We ran DFT (r2SCAN) on KYbO2 (space group R-3m) and found that its E_f is -2.78 eV/atom.

We ran r2SCAN+rVV10, harmonic on TaRbTe₃ (space group P6₃/mmc) and found that its lowest zone-center optical phonon frequency from r2SCAN (imaginary modes shown as negative) is -56 cm^-1, its highest optical phonon frequency at the Gamma point calculated with r2SCAN without LO/TO splitting is 186 cm^-1, its r2SCAN frequency of the softest cell-doubling mode (imaginary shown as negative) is -53 cm^-1, its r2SCAN imaginary soft-mode frequency (most negative value, 0 if none) is -56 cm^-1 and its maximum phonon frequency (r2SCAN) is 186 cm^-1.

We ran r2SCAN+rVV10 on Au₄OF₂ (space group I4̄2d) and found that its net spin moment is 0.00 Bohr magnetons per atom.

When MgCu2-type Co₂Gd is calculated with DFT (r2SCAN), the mass density is 9.75 g cm⁻³, the decomposition energy ΔEd (compound minus competing phases) is -13 meV/atom, the cohesive energy of the solid is 4.57 eV/atom and the total density of states (TDOS) at EF is 1.01 per eV per atom. Experimentally, it has a density of 9.7 g/cm³ (Laves phase).

We ran DFT (PBE) on Ru₄Ba₃As₄ (space group I4̄3m) and found that its mass density is 7.59 g cm⁻³, its cohesive energy of the solid is 4.60 eV/atom and its total density of states (TDOS) at EF is 0.71 per eV per atom.

When SrKAs (space group P6̄2m) is calculated with DFT (r2SCAN), the net spin moment is 0.00 Bohr magnetons per atom.

When PdCl2 (space group C2/m) is calculated with rev-vdW-DF2, the average volume per atom is 23.5 A^3/atom. In the lab, PdCl2 (Pnnm) shows a volume of 23.33 Å³/atom (diffraction).

When pyrophanite (TiMnO₃) (space group R3̄) is calculated with r2SCAN+U+rVV10, the average volume per atom is 10.8 A^3/atom. Experiment gives it a volume of 10.89 Å³/atom (diffraction).

When LuCoC (space group P42/mmc) is calculated with DFT (r2SCAN), the maximum atomic magnetic moment μ_max is 1.31 μB, the Js is 0.00 T, the magnitude of the spin polarization at the Fermi level is 0.0 % and the min(E_non-FM) − EFM is -55 meV per magnetic atom.

We ran DFT (r2SCAN) on IrF₅ (space group Cmc2₁) and found that its E_f is -1.60 eV/atom.

We ran r2SCAN+U on CsAgMnO3 (space group Pbcm) and found that its computed Eg is 1.90 eV.

When Ba2LaCu2TaO8 (space group P4/mmm) is calculated with DFT (r2SCAN), the net spin moment is 0.00 Bohr magnetons per atom.

When FeLiRb₂Cl₆ (space group Fm3̄m) is calculated with r2SCAN+U+rVV10, the mass density is 3.09 g cm⁻³.

We ran DFT (r2SCAN) on TcMgO₃ (space group R3̄) and found that its computed Eg is 2.15 eV.

We ran r2SCAN+D4 on Bi₃Rh₃Zr₂Hf (space group Imm2) and found that its net spin moment is 0.00 Bohr magnetons per atom.

When TiF2 (space group Fm-3m) is calculated with DFT (PBE), the maximum atomic magnetic moment μ_max is 1.44 μB, the Js is 0.00 T and the min(E_non-FM) − EFM is -12 meV per magnetic atom.

When NaAsS₂ (space group P2₁/c) is calculated with DFT (r2SCAN), the E_f is -0.72 eV/atom.

We ran hybrid DFT (HSE06) on Cr₂MgK₄F₁₁ (space group C2/c) and found that its maximum atomic magnetic moment μ_max is 3.12 μB, its Js is 0.00 T and its min(E_non-FM) − EFM is -4 meV per magnetic atom.

When rhombohedral LaOF (space group R-3m) is calculated with DFT (r2SCAN), the net spin moment is 0.00 Bohr magnetons per atom.

We ran r2SCAN+U on FeCuLiF₆ (space group P4₂nm) and found that its E_f is -2.49 eV/atom.

When Rh₃La (space group Pm3̄m) is calculated with DFT (PBE), the mass density is 10.50 g cm⁻³, the cohesive energy of the solid is 5.67 eV/atom and the total density of states (TDOS) at EF is 0.89 per eV per atom.

We ran hybrid DFT (HSE06) on IrPTe (space group P2₁3) and found that its computed Eg is 1.55 eV.

We ran DFT (PBE) on LuSmO₃ (space group Pnma) and found that its average volume per atom is 13.2 A^3/atom.

We ran DFT (r2SCAN) on ZrScAsTe (space group R3m) and found that its net spin moment is 0.00 Bohr magnetons per atom.

We ran DFT (r2SCAN) on LaMoN3 (space group R-3c) (no spin) and found that its mass density is 7.28 g cm⁻³, its cohesive energy of the solid is 5.81 eV/atom and its total density of states (TDOS) at EF is 0.23 per eV per atom.

We ran DFT (r2SCAN) on Ni₃CoGe₃Sb (space group Pm) and found that its E_f is -0.17 eV/atom.

When R-MnO₂ is calculated with r2SCAN+U, the computed Eg is 1.85 eV. Experimentally, MnO2 (P42/mnm) has a band gap of 0.26 eV (powder).

When Ca2MnSbO6 (space group P21/c) is calculated with DFT (PBE), the net spin moment is 0.00 Bohr magnetons per atom.

We ran DFT (r2SCAN) on In₃Ag₄Sm (space group Im3̄m) and found that its average volume per atom is 21.8 A^3/atom.

We ran DFT (r2SCAN) on Hf2ZnAl3 (space group R-3m) and found that its E_f is -0.50 eV/atom.

We ran DFT (r2SCAN) on TaPbCsO₄ (space group Cm) and found that its average volume per atom is 18.1 A^3/atom.

When cubic BiLi₃ (space group Fm3̄m) is calculated with r2SCAN+rVV10, the average volume per atom is 18.6 A^3/atom.